crystal & space group & system & theory & remark & result & expt. \\
\hline
ScZn2 & Fd-3m & - & BEEF-vdW & - & average DOS within approximately ±0.4 eV of the Fermi level 0.923 states/eV per atom; energy difference ΔE with respect to the P6/mmm phase 31.52 meV per atom & - \\
cupric oxide & P4$_2$/mmc, tetragonal & - & vdW-DF-cx & - & volume 11 Å³ per atom & CuO (C2/c): volume = 10.13 Å³/atom (diffraction) \\
nickel monosilicide & Pmmn, orthorhombic & - & DFT-r2SCAN & - & theoretical density 6.426 g/cm³; ⟨d$_{NN}$⟩ 2.351 Å; lattice constant a 2.669 Å; b-axis length 4.248 Å; lattice constant c 3.956 Å; mean distance between the silicon site and the 12 closest atoms 2.523 Å & a = 3.021 Å (synchrotron powder XRD, on the paper's own axes); NiSi (B31 (MnP type), Pnma): density = 5.86 g/cm³ \\
CuYZr$_2$ & P4mm, tetragonal & - & DFT (LDA) & - & enthalpy of formation -0.1 eV/atom & - \\
PtRuW$_2$ & P4/mmm, tetragonal & - & PET-OMAD-S (machine-learned potential) & - & volume 15 Å³ per atom & - \\
BaS$_4$Sr$_3$ & P4/mmm, tetragonal & - & MACE-MPA-0+D3(BJ) (machine-learned potential) & - & bulk modulus K 48 GPa & - \\
Au$_2$PdZn$_2$ & R-3m, rhombohedral & -0.5% biaxial strain in the (0001) plane & DFT (LDA) & - & computed band gap E$_g$ 0.0 eV & - \\
Mo2SiC & Imm2 & - & OFR2 & - & average DOS within approximately ±0.2 eV of the Fermi level 0.550 states/eV per atom; mean carrier speed at the Fermi energy 3.860 10⁵ m/s & - \\
TaCo2Al & P4/mmm & - & DFT-r2SCAN & - & lattice constant a 2.781 Å; lattice constant c 6.504 Å; theoretical density 10.76 g/cm³; ⟨d$_{NN}$⟩ 2.503 Å & - \\
CaPt$_2$Y & P4/mmm, tetragonal & - & DFT-PBEsol & - & average DOS within approximately ±0.2 eV of the Fermi level 0.420 states/eV per atom; mean carrier speed at the Fermi energy 7.045 10⁵ m/s; Hill-averaged shear modulus G$_H$ 38.11 GPa; Hill Young's modulus E$_H$ 100.2 GPa; stiffness matrix element C11 138.0 GPa; stiffness matrix element C12 72.27 GPa & - \\
InMgPdSn & P3m1, trigonal & - & DFT-r2SCAN & - & volume 23 Å³ per atom & - \\
AuLuO$_2$ & P6$_3$/mmc, hexagonal & on the lattice of ScAuO2 & DFT-HSE06 & - & computed minimum vertical band gap 3.045 eV & - \\
CsHI$_2$ & I4/mcm, tetragonal & - & MACE-MPA-0 (machine-learned potential) & - & lowest zone-centre optic mode frequency (negative when imaginary) 22.05 1/cm & - \\
AlFeMnMo & P4mm, tetragonal & +3.6% biaxial strain in the (100) plane, other dimensions held & DFT-r2SCAN & without LO-TO splitting & highest-frequency Γ mode without LO–TO splitting 336 1/cm & - \\
indium antimonide & Cmcm, orthorhombic & +3.6% biaxial strain in the (010) plane, other dimensions held & DFT-PBEsol & without LO-TO splitting & highest-frequency Γ mode without LO–TO splitting 142 1/cm & unstrained InSb (zincblende, F-43m): highest zone-centre phonon = 179.6 cm⁻¹ (300 K, polarized micro-Raman) \\
beryllium sulfide & P4$_2$/mnm, tetragonal & - & DD-r2SCANH & - & computed band gap E$_g$ 4.9 eV & BeS (F-43m): band gap = 5.5 eV \\
Ge$_2$SiTi$_3$W$_3$ & P-62m, hexagonal & - & DFT-r2SCAN & - & enthalpy of formation -0.4 eV/atom & - \\
InAlP2 & P-4m2 & at 1.5 GPa & DFT-HSE06 & - & lowest zone-centre optic mode frequency (negative when imaginary) 64.02 1/cm & - \\
Al$_2$As$_2$GaP & Immm, orthorhombic & - & PET-OMat-S (machine-learned potential) & - & enthalpy of formation -0.2 eV/atom & - \\
AsNa$_3$Sb$_2$Sr$_3$ & P-62m, hexagonal & - & DFT (LDA) & - & electron effective mass 0.12 mₑ & - \\
BaC$_4$CaN$_4$S$_4$ & C2, monoclinic & - & DFT-PBEsol & - & volume 19 Å³ per atom & - \\
Ba3V2O8 & R-3m & -0.5% biaxial strain in the (0001) plane & DFT-PBEsol & - & lowest zone-centre optic mode frequency (negative when imaginary) 32.31 1/cm; relative permittivity ε$_r$ (electronic contribution, averaged over directions) 4.046; directionally averaged long-wavelength refractive index 2.011; birefringence n$_∥$ − n$_⊥$ relative to the optic axis 0.012 & - \\
MgBePb2As4 & I-4 & - & HISS & - & volume 26 Å³ per atom & - \\
chalcopyrite copper indium telluride & - & -1.5% biaxial strain in the (110) plane & PET-OMAD-S (machine-learned potential) & without LO-TO splitting & highest-frequency Γ mode without LO–TO splitting 189 1/cm & - \\